Q: What does r²SCAN+D3(BJ) give for Se substituting for N in AgBC4N4 (P-43m) (1 in 16)?
A: The calculated widest gap near the Fermi level is 2.477 eV and the calculated gap between filled and empty levels is 0.000 eV.

Task: estimate the r²SCAN+SOC result for a SrCuS2(001) slab (Cmcm) (t_film = 9.0 Å).
Answer: electron affinity 3.96 eV

Q: What does DFT-r2SCAN give for an YCuS2(100) slab (Pnma) (t_film = 13.3 Å)?
A: The calculated band gap is 2.04 eV.

Task: estimate the DFT-r2SCAN result for the point defect S(O) in Ba2RuFeO6 (Fm-3m) (substituted fraction x = 1/24) (remark: not the ground state).
Answer: density of states within about 0.4 eV of the Fermi level 0.177 states/eV per atom, spin polarisation near the Fermi level 37.63 % and largest spin moment on one atom 3.918 μB

Task: estimate the DFT-PBEsol result for Sc2ZnAl3 (P63/mmc).
Answer: volume 17.3 Å³/atom

Q: What does HSE03 give for Au12InSb3 (Fmm2)?
A: The calculated band gap is 0.00 eV.

Task: estimate the DFT-r2SCAN result for the point defect Fe(Ti) (6-fold site) in ε-TiO (substituted fraction x = 1/18).
Answer: spin polarisation near the Fermi level 12.60 %, net spin moment of the cell 4.692 μB and largest spin moment on one atom 3.419 μB

Q: What does DFT-r2SCAN give for a neutral Zr-on-Ca antisite in CaY2ZrP4 (P2/m) (32-atom cell, from the pure elements)?
A: The defect formation energy is -1.00 eV.

Task: estimate the DFT-PBEsol result for a Na2HgF4(001) slab (C2/m) (t_film = 5.1 Å).
Answer: surface energy 0.24 J/m2

Q: What does DFT-PBEsol give for a Zr6N5(110) slab (C2/m) (t_film = 9.3 Å)?
A: The density of states within about 0.2 eV of the Fermi level is 0.482 states/eV per atom.

Task: estimate the WC result for Sr4Ag (Fmmm).
Answer: density of states within about 0.4 eV of the Fermi level 0.878 states/eV per atom

Q: What does DFT-HSE06 give for the point defect Vac(O)^0 (next to 1 Si) in HfSn2SiO8 (Immm) (calculated in a cell of 24 atoms)?
A: The calculated widest gap near the Fermi level is 3.408 eV and the calculated gap between filled and empty levels is 3.408 eV.

Q: What does DFT-HSE06 give for the point defect Y(Zr)^0 in Y3Zr3TaN8 (R-3m) (calculated in a cell of 30 atoms)?
A: The density of states within about 0.4 eV of the Fermi level is 0.119 states/eV per atom.

Q: What does DFT-PBEsol give for a neutral Ni-on-Ta antisite in Ta2Pd9Ni (P4/mmm) (48-atom cell) (remark: doubtful)?
A: The density of states within about 0.4 eV of the Fermi level is 0.806 states/eV per atom, the spin polarisation near the Fermi level is -19.80 %, the net spin moment of the cell is 3.413 μB and the largest spin moment on one atom is 0.832 μB.

Q: What does PET-OMat-S (machine-learned potential) give for Au3Ag4In2 (C2/m)?
A: The energy of formation is -0.12 eV/atom.

Q: What does HSE12s give for the point defect Br(O) (4-fold site) in T′-phase La2CuO4 (x_Br = 5%)?
A: The density of states within about 0.4 eV of the Fermi level is 0.083 states/eV per atom.

Q: What does DFT-PBEsol give for a (11-20) film of AuSnAs (about 8 Å thick (on the ordered crystal's own axes))?
A: The density of states within about 0.2 eV of the Fermi level is 0.458 states/eV per atom.

Q: What does DFT-PBEsol give for a Ti4Ta2C5(110) slab (C2/m) (t_film = 13.3 Å)?
A: The work function is 3.08 eV.

Q: What does DFT-r2SCAN give for a Co(0001) slab (P6/mmm) (t_film = 4.0 Å)?
A: The work function is 4.88 eV.
In experiments on Co (P63/mmc), the work function is 5.2 eV (single crystal, (0001) face, angle-resolved photoemission).

Q: What does DFT-r2SCAN give for double perovskite La2ZnTiO6?
A: The volume is 12.4 Å³/atom.
Experimentally, it has a volume of 12.33 Å³/atom (diffraction).

Task: estimate the rSCAN result for orthorhombic LaYO3 (Pnma) (remark: doubtful: it includes the strain energy of another functional's geometry).
Answer: energy of formation -3.84 eV/atom

Q: What does MGGAC give for Ba2Pd2LiAgZn2 (Pm)?
A: The density of states within about 0.4 eV of the Fermi level is 0.481 states/eV per atom.

Task: estimate the DFT-PBEsol result for SrCa3Ag4 (Pmm2).
Answer: density of states within about 0.4 eV of the Fermi level 0.553 states/eV per atom

Q: What does DFT-HSE06 give for an AuGaS2(010) slab (Cc) (t_film = 16.8 Å)?
A: The electron affinity is 3.81 eV.